First-principles data

ScZr3Al2 in P-4m2
functional: DFT (r2SCAN)
mass density: 4.807 g cm⁻³
⟨d_NN⟩: 2.884 angstrom
lattice constant a: 4.093 angstrom
lattice constant c: 7.685 angstrom
Al-site bond length averaged over the 9 nearest neighbours: 2.941 angstrom

Ag₂Zn₂Ca in I4/mmm
functional: HSEsol+SOC
mean density of states in a window of roughly ±0.2 eV centred on E_F: 0.364 states/eV per atom

Mg₂SrBa₂Sb₄ in C2/m
functional: DFT (r2SCAN)
mass density: 4.824 g cm⁻³
⟨d_NN⟩: 3.074 angstrom
lattice constant a: 17.80 angstrom
cell length b: 4.903 angstrom
lattice constant c: 7.605 angstrom
conventional unit-cell parameter β: 111.4 deg

AlGa₃PAs₃ in R3m, -1.2% (112̄0) biaxial strain
functional: DFT (PBEsol)
softest optical mode frequency at q = 0 (negative if unstable): 48.56 cm^-1

boron nitride in F4̄3m, +1% uniaxial strain parallel to [001]
functional: DFT (LDA)
V/N: 5.8 Å³/atom
experiment: unstrained BN (F-43m): volume 5.91 Å³/atom (diffraction)

PbZnCu₂S₄ in I4̄2m
functional: PET-OMAD-S (machine-learned potential)
VRH shear modulus G: 24.43 GPa
polycrystalline Young's modulus (Hill): 65.60 GPa
elastic stiffness coefficient c11: 89.77 GPa
elastic stiffness coefficient c12: 59.62 GPa
elastic stiffness coefficient c13: 60.08 GPa
elastic stiffness coefficient c33: 86.11 GPa

copper(III) fluoride in R3̄c
functional: hybrid DFT (HSE06)
remark: doubtful
V/N: 13.0 Å³/atom

LiPt₂Y in I4/mmm, constrained to the YPt₂Cu lattice
functional: hybrid DFT (HSE06)
mean density of states in a window of roughly ±0.2 eV centred on E_F: 0.374 states/eV per atom
avg. Fermi velocity v_F: 6.531 10⁵ m/s

AgLiP₂ in C2/m
functional: PET-MAD-S 1.6 (machine-learned potential)
V/N: 19.2 Å³/atom

LaRu2P2 in Fmmm
functional: DFT (r2SCAN)
lattice constant a: 5.690 angstrom
cell length b: 5.692 angstrom
lattice constant c: 11.00 angstrom
mass density: 7.514 g cm⁻³
⟨d_NN⟩: 2.506 angstrom
average distance from La to its 16 nearest neighbors: 3.336 angstrom

CuSbS in Pnma
functional: DFT (PBEsol)
softest optical mode frequency at q = 0 (negative if unstable): 24.06 cm^-1

NiAs-type scandium monotelluride in P6₃/mmc
functional: DFT (LDA)
remark: doubtful
avg. Fermi velocity v_F: 3.153 10⁵ m/s